CoTiN2 (#156) by r2SCAN => volume per atom 9.7 Å3/atom
RbCrSe2O8 (#147), lattice parameters set to RbCrS2O8 values by mBJ => maximum atom-resolved spin moment 2.741 μ_B
V (Im-3m) by EAM (force field) => volume per atom 13.9 Å3/atom [observed: volume 13.88 Å³/atom (diffraction)]
Zr2Nb2Ge3 (#12), under biaxial strain of +2.25% in the (001) plane by PBEsol => volume per atom 18.6 Å3/atom
SnBr2I2 (#15), under 2 GPa by HSE06+D3(BJ) => theoretical band-gap energy 2.81 eV
Co2Ni2Cu (#160) by MACE-MPA-0 (machine-learned potential) => lowest zone-centre optic mode frequency (negative when imaginary) 81.72 1/cm
Ba3Ta2CrO9 (P-3m1) by PBEsol => aggregate shear-wave velocity V_S 3.564 km s⁻¹, elastic Debye temperature θ_D 501.3 K
CuGeSiP3 (#8), under biaxial strain of -0.75% in the (100) plane by r2SCAN => lattice parameter along the a axis 6.522 angstrom, b-axis lattice constant 11.13 angstrom, unit-cell edge length c 6.411 angstrom, density ρ 3.894 g cm⁻³, avg. NN distance r_NN 2.236 angstrom, minimum distance from Ge to its nearest neighbors 2.264 angstrom